formula	symmetry	system	theory	result	experiment
Rb3Fe4F13	I4/mmm	-	r2SCAN meta-GGA	volumetric mass density 4.33 g/cm³; energy of cohesion 4.27 eV/atom; DOS at EF 0.42 per eV per atom	-
CoSbO4	I41md	no spin	r²SCAN+U	theoretical direct gap Eg^dir 2.06 eV	-
Cs2LiMn(CN)6	Fm-3m	-	r2SCAN meta-GGA	ΔHf -0.21 eV/atom	-
Mn3W2Br12	C2/m	-	r²SCAN+U+rVV10	total magnetic moment per atom 1.24 Bohr magnetons per atom	-
NaYBr4	P2/m	-	DFT (PBE)	bulk elastic modulus 4 GPa	-
KReO4	I41/a	gap: HSE06, wavelength: 589, thickness: 500	r²SCAN with independent particles and HSE06's gap	high-frequency dielectric constant ε∞ in the independent-particle approximation 3.35	-
ReMn6Ir6	I4/mmm	double counting: fixed, kelvin: 600	PBEsol+DMFT at 600 K with a fixed double counting, paramagnetic	band gap of the paramagnetic state from DMFT 0.0 eV; largest long-lived local moment along one axis in paramagnetic DMFT 3.4 μB; max. local √⟨m_z²⟩ (DMFT) 3.60 μB	-
LaTcN3	C2/c	-	r2SCAN meta-GGA	volumetric mass density 5.74 g/cm³; decomposition energy (negative if stable) 65 meV/atom; energy of cohesion 5.69 eV/atom; DOS at EF 0.24 per eV per atom	-
ReO3	Fd-3m	-	DFT (PBE)	shear modulus 95 GPa; Young modulus 228 GPa	ReO3 (cubic, Pm-3m): shear modulus = 110.4 GPa (300 K, Hill average from single-crystal elastic constants, ultrasonic pulse)
Sr2BiVO6	Cmc21	-	r2SCAN meta-GGA	atomic volume 16.5 A^3/atom	-
ScMnAl	Imma	-	r2SCAN meta-GGA	largest local moment 3.50 μB; magnetization 0.00 T; unsigned degree of spin polarisation at EF 0.0 %; energy by which FM order is favored over the best competing order -44 meV per magnetic atom	-
Lu4ZrTl3	I4/mcm	-	r2SCAN meta-GGA	shear modulus 36 GPa; Young modulus 93 GPa	-
Na2LaAuO3	P4/mmm	-	r²SCAN+rVV10	atomic volume 15.4 A^3/atom	-
Ni3Bi	P63/mmc	-	r2SCAN meta-GGA	atomic volume 13.8 A^3/atom	-
Cu4Hf3O8	R-3m	-	DFT (PBE)	ΔHf -2.08 eV/atom	-
Ba3Cu2S2F4	Cmmm	-	DD-r²SCANH with spin-orbit coupling	DD-r2SCANH minimum direct gap minus fundamental gap 0.00 eV	-
zircon-type PaSiO4	-	-	r2SCAN meta-GGA	shear modulus 65 GPa; Young modulus 175 GPa	-
ThFe12	I4/mmm	-	r2SCAN meta-GGA	largest local moment 2.87 μB; magnetization 1.99 T; unsigned degree of spin polarisation at EF 38 %; energy by which FM order is favored over the best competing order 210 meV per magnetic atom	-
silver tetrathioarsenate	I-42m	-	HSE06 hybrid DFT	ΔHf -0.16 eV/atom	-
Li9CuO2(O2)4	C2/m	-	DFT (PBE)	ΔHf -1.32 eV/atom	-
EuZrSiO5	C2/c	-	r2SCAN meta-GGA	ΔHf -3.40 eV/atom	-
V2WRh9	R-3m	-	r2SCAN meta-GGA	atomic volume 13.7 A^3/atom	-
Cs2BaPuO6	Fm-3m	-	r2SCAN meta-GGA	volumetric mass density 6.26 g/cm³; decomposition energy (negative if stable) 53 meV/atom; energy of cohesion 4.68 eV/atom	-
KCuSe4	P212121	-	r2SCAN meta-GGA	ΔHf -0.48 eV/atom	-
Tl3TaS4	P-43m	-	r2SCAN meta-GGA	atomic volume 57.0 A^3/atom	Tl3TaS4 (I-43m): volume = 28.20 Å³/atom (diffraction)
TiCrB	P-62m	no spin	r2SCAN meta-GGA	volumetric mass density 5.64 g/cm³; energy of cohesion 5.16 eV/atom; DOS at EF 1.26 per eV per atom	-
Ca2CrRuO6	P21/c	-	r2SCAN meta-GGA	largest local moment 2.07 μB; magnetization 0.00 T; unsigned degree of spin polarisation at EF 100 %; energy by which FM order is favored over the best competing order -84 meV per magnetic atom	-
Ti3Cr4As7	R-3m	-	r2SCAN meta-GGA	ΔHf -0.68 eV/atom	-
H3Cl3O2	Cm	-	rev-vdW-DF2	ΔHf -0.57 eV/atom	-
Sr3CoPdO5	C2221	-	r²SCAN+U	atomic volume 15.6 A^3/atom	-
CaMoO3	Pnma	-	r²SCAN+U	volumetric mass density 5.09 g/cm³; decomposition energy (negative if stable) -20 meV/atom	density = 5.171 g/cm³ (perovskite type, X-ray cell volume)
Sr2CrRuO6	R-3	-	HSE06 hybrid DFT	theoretical direct gap Eg^dir 2.24 eV; volumetric mass density 6.04 g/cm³	-